DFT results

crystal, symmetry, case, functional, remark, highest zone-center phonon frequency [cm⁻¹], measured
orthorhombic MnNb2Ti, Immm, -, r2SCAN meta-GGA, without LO-TO splitting, 270, -
Ba2Nb2O7, C2/m, at 12 GPa, SevenNet-l3i5 (machine-learned potential), without LO-TO splitting, 832, -
tetragonal Zn3Ni2Co, P4/mmm, -, PET-OMat-S (machine-learned potential), without LO-TO splitting, 250, -
monoclinic SrH4O2BrCl, Cm, -, MACE-MPA-0 (machine-learned potential), doubtful: it relaxed to a cell whose proportions differ from the given one's by over 8%; without LO-TO splitting, 3481, -
monoclinic WVGe4, C2/m, -, DFT (PBEsol), without LO-TO splitting, 273, -
fluorite-type NiSi2, -, -, GFN1-xTB (tight binding), without LO-TO splitting, 185, -
zincblende InP, -, +3.6% shear strain between [001] and [110], Vashishta (force field), without LO-TO splitting, 323, "unstrained InP (zinc blende (B3), F-43m): highest zone-centre phonon = 306.9 cm⁻¹ (confocal micro-Raman)"
ZrS2, P63mc, +3% uniaxial strain along [11-20], r2SCAN+D3(BJ), without LO-TO splitting, 344, unstrained ZrS2 (P-3m1): highest zone-centre phonon = 335 cm⁻¹ (Raman at room temperature)
triclinic AlGaHgS3Se, P1, -, DFT-LDA, without LO-TO splitting, 442, -
tetragonal Ca3BN3, P4/mmm, -, PET-MAD-S 1.6 (machine-learned potential), without LO-TO splitting, 1657, -
rhombohedral AlBP2, R3m, -, r2SCAN meta-GGA, without LO-TO splitting, 712, -
tetragonal Sr2SiO4, I4/mmm, -, DFT (PBEsol), without LO-TO splitting, 612, -
cubic Ni2GeO4, Fd-3m, +1% biaxial strain in the (001) plane, rigid-ion Morse (force field), without LO-TO splitting, 879, -
tetragonal ScAuTe2, I-42d, -, PET-MAD-S 1.6+D3(BJ) (machine-learned potential), without LO-TO splitting, 249, -
tetragonal NiRh2ScB, P4/mmm, +3% biaxial strain in the (110) plane, DFT (PBEsol), without LO-TO splitting, 592, -
Sn2S2SeTe, P3m1, -, rVV10, without LO-TO splitting, 285, -
tetragonal VF5, P4/n, at 1.5 GPa, HSE06+D3, without LO-TO splitting, 816, -
trigonal Cd2MgS2Te, P3m1, +4.5% biaxial strain in the (0001) plane, r2SCAN meta-GGA, without LO-TO splitting, 293, -
tetragonal AlIn2Sc, P4/mmm, -, HSE12s, without LO-TO splitting, 247, -
Al5P4As, R3m, -, DFT (PBEsol), without LO-TO splitting, 465, -
open-framework Si (Si24), -, +1% biaxial strain in the (010) plane, DFT (PBEsol), without LO-TO splitting, 519, "unstrained Si (diamond cubic, Fd-3m): highest zone-centre phonon = 520 cm⁻¹ (single crystal, micro-Raman)"
BaGeO3, R-3, "+1% biaxial strain in the (11-20) plane, other dimensions held", r2SCAN meta-GGA, without LO-TO splitting, 686, -
rhombohedral C5N4, R3c, at 0.5 GPa, r2SCAN+D3(BJ), without LO-TO splitting, 2367, -
monoclinic W2Cr, C2/m, on the lattice of VW2, DFT (PBEsol), without LO-TO splitting, 267, -
orthorhombic ordered InAs0.4Sb0.6, Imm2, -, DFT (PBEsol), without LO-TO splitting, 211, -
hexagonal Cu5Si, P-62m, -, PET-OMat-S (machine-learned potential), without LO-TO splitting, 280, -
TiPtS3Te, P3m1, -, rVV10, without LO-TO splitting, 335, -
Y2B, R-3m, on the lattice of Y2C, DFT (PBEsol), without LO-TO splitting, 451, -
tetragonal InGd2CaS, P4/mmm, -, SevenNet-0 (machine-learned potential), not the ground state; without LO-TO splitting, 377, -
tetragonal TaYAs, I4/mmm, +0.75% biaxial strain in the (001) plane, r2SCAN meta-GGA, without LO-TO splitting, 216, -
tetragonal ordered In0.4Al0.6P, I-4m2, at 1 GPa, HSE06 hybrid DFT, without LO-TO splitting, 468, -
tetragonal ZnLa3N, P4/mmm, -, PET-OMat-S (machine-learned potential), without LO-TO splitting, 316, -